Simulation summary

Compound  Symmetry  System  Method  Cell volume per atom [Å^3/atom]  experimental value
rock-salt CdS  -  -  SevenNet-0 (machine-learned potential)  21  CdS (F-43m): volume 24.81 Å³/atom (diffraction)
Sr2HfZrO6  I4/m  -1.5% biaxial strain in the (001) plane  CHGNet 0.3.0 (machine-learned potential)  14  -